DFT results

crystal & space group & case & functional & remark & result & measured \\
\hline
ZrTiSi4 & Amm2, orthorhombic & - & GGA-PBEsol & - & electronic DOS in a window of about ±0.4 eV centered on the Fermi energy 0.277 states/eV per atom & - \\
Ga8Se5S3 & - & sheet & HSE06@PBE & - & calculated bandgap energy 2.97 eV & - \\
B2 nickel monoaluminide & Pm-3m, cubic & (110)-oriented surface, 4.1-Å-thick slab & optB88-vdW & - & surface energy 1.70 J/m² & - \\
carbon (C) & - & phosphorus substitutional in a sheet, x_P = 2.08% & rSCAN & - & calculated E_LUMO − E_HOMO 0.000 eV & - \\
MgZnGe2O6 & R3 & - & PBE+D3(BJ) & doubtful: it includes the strain energy of another functional's geometry & formation energy per atom -1.92 eV per atom & - \\
Mg3ZnCdO5 & P2/m, monoclinic & - & GGA-PBE & - & average electron effective mass 0.26 mₑ & - \\
chalcopyrite magnesium silicon phosphide & - & - & r2SCAN meta-GGA & - & average volume per atom 20.8 Å^3/atom & volume 20.65 Å³/atom (diffraction) \\
hcp zirconium & - & (10-10)-oriented surface, 13.8-Å-thick slab & RPBE & doubtful: it includes the strain energy of another functional's geometry & surface energy 1.52 J/m² & Zr (α (hcp), P63/mmc): mean surface energy 1.9 J/m² \\
HfTiO4 & C2/m & (001) surface, 12.9 Å film & r2SCAN meta-GGA & - & EA 3.43 eV & - \\
ZrMoS4 & P-6m2, hexagonal & vanadium dopant on a zirconium site, 1 of 4 replaced & PBE+D3(BJ) & - & substitutional energy 1.21 eV & - \\
NiFe & C2, monoclinic & (100)-oriented surface, 4.0-Å-thick slab & GGA-PBEsol & - & electron work function 5.03 eV & - \\
YScAl2N4 & R-3m, rhombohedral & (11-20)-oriented surface, 4.7-Å-thick slab & GGA-PBEsol & - & average distance from each atom to its closest neighbor 2.030 angstrom; extent of the slab's atomic coordinates along the surface normal 3.470 angstrom; separation of the closest pair of atoms 1.908 angstrom & - \\
lutetium niobate (LuNbO4) & P2/c, monoclinic & (001)-oriented surface, 5.2-Å-thick slab & HSE06@PBE & - & calculated minimum direct energy gap 5.979 eV & - \\
AgInSn & P3m1, trigonal & - & r2SCAN meta-GGA & - & average volume per atom 23.5 Å^3/atom & - \\
Ru2CoPt4Ge2Si2 & P3m1, trigonal & - & optB86b-vdW & - & electronic DOS in a window of about ±0.4 eV centered on the Fermi energy 0.605 states/eV per atom & - \\
MgZn2S2Se & P3m1, trigonal & neutral interstitial magnesium, pure-element reservoirs, 24-atom supercell & WC & doubtful: it includes the strain energy of another functional's geometry & formation energy E_f 1.57 eV & - \\
rhombohedral chromium(III) chloride & - & 2D slab, 2-layer-thick film & r2SCAN meta-GGA & - & largest local magnetic moment (spin contribution) 2.958 μB & - \\
GeSi3 & P3m1 & (11-20) surface, 7.7 Å film, hydrogen-capped & GGA-PBEsol & - & EA 3.23 eV & - \\
Sc3InN & P4/mmm & under -0.5% of biaxial strain in the (001) plane & revPBE+SOC & - & electronic DOS in a window of about ±0.4 eV centered on the Fermi energy 0.461 states/eV per atom & - \\
Hf3As2S3 & P-62m & (10-10) surface, 18.5 Å film & GGA-PBEsol & - & electronic DOS in a window of about ±0.2 eV centered on the Fermi energy 0.147 states/eV per atom & - \\
zinc-blende ZnSe & F-43m, cubic & (110)-oriented surface, 18.3-Å-thick slab & GGA-PBE & - & surface energy 0.31 J/m² & surface energy 0.6 J/m² ((110) face, fracture energy, fracture experiments) \\
Mg4SSeTe2 & Pmm2, orthorhombic & - & GGA-PBEsol & - & B0 43 GPa & - \\
NbWTe4 & P-6m2 & - & DFT-LDA & doubtful & electronic DOS in a window of about ±0.4 eV centered on the Fermi energy 0.472 states/eV per atom & - \\
TiNbP2 & Imm2 & - & GGA-PBE & - & formation energy per atom -1.02 eV per atom & - \\